Simulation summary

PET-OMAD-S (machine-learned potential) run on CdAg2 (I4/mmm), -1.5% biaxial strain in the (001) plane finished: frequency of the lowest Γ-point optical mode (negative values denote imaginary frequencies) = 125.1 cm^-1
DFT (PBEsol) run on AlNiCo2 (Pmmm), on the lattice of Co2PtAl finished: near-Fermi-level density of states (DOS, window half-width ≈ 0.2 eV) = 1.454 states/eV per atom, mean Fermi speed = 1.849 10⁵ m/s, spin polarization around the Fermi energy = -73.32 %, highest spin magnetic moment among all atomic sites = 1.243 μ_B, Drude plasma energy ħω_p averaged over directions = 4.850 eV, product of resistivity and electron mean free path, averaged over directions = 8.107 10⁻¹⁶ Ω m²
PET-OMat-S (machine-learned potential) run on SrLi4Se2I2 (P4/mmm) finished: frequency of the lowest Γ-point optical mode (negative values denote imaginary frequencies) = 24.15 cm^-1
DFT (PBEsol) run on ilmenite-type LiNbO3 (R-3), -1.2% biaxial strain in the (0001) plane (remark: without LO-TO splitting) finished: highest Γ-point phonon frequency = 784 cm^-1; vs lab value: unstrained LiNbO3 (R-3): highest zone-centre phonon = 738 cm⁻¹ (powder, Raman scattering)
PET-OMat-S (machine-learned potential) run on α-quartz SiO2 (P3_121), +1.5% biaxial strain in the (0001) plane finished: ΔE vs. the undeformed cell = 1.644 meV/atom, average of the two in-plane principal stresses (tension taken as positive) = 1.292 GPa
GFN1-xTB (tight binding) run on Ga5AlAs6 (Cm), +0.75% biaxial strain in the (001) plane finished: cell volume per atom = 23.9 Å³ per atom
DFT (PBEsol) run on ordered GaSb0.75As0.25 (P-43m), +2% uniaxial strain along [001] finished: cell volume per atom = 27.3 Å³ per atom
HSEsol run on InB2N3 (P3m1), -1.2% uniaxial strain along [0001] finished: calculated minimum direct band gap = 0.983 eV
DFT-LDA run on PtS2 (P-3m1), -1.6% uniaxial strain along [1-100] (remark: without LO-TO splitting) finished: highest Γ-point phonon frequency = 354 cm^-1; vs lab value: PtS2 (P-3m1): highest zone-centre phonon = 343 cm⁻¹ (film, Raman)
DFT (PBEsol) run on δ-NbN finished: near-Fermi-level density of states (DOS, window half-width ≈ 0.2 eV) = 0.434 states/eV per atom, mean Fermi speed = 8.978 10⁵ m/s, Hill-averaged shear modulus GH = 135.8 GPa, Young's modulus (Voigt–Reuss–Hill average) = 359.1 GPa, second-order elastic constant C11 = 713.4 GPa, second-order elastic constant C12 = 146.3 GPa; vs lab value: shear modulus = 165 GPa (Voigt average of elastic constants measured by neutron scattering), Young's modulus = 400 GPa (sound velocity), C11 = 608 GPa (295 K, neutron scattering), C12 = 134 GPa (295 K, neutron scattering)
DFT (PBEsol) run on Mg6N2PSb (P4/mmm) finished: calculated energy band gap = 1.16 eV
r2SCAN+rVV10 run on Pb4As2S5Te2 (R-3m) finished: calculated energy band gap = 0.39 eV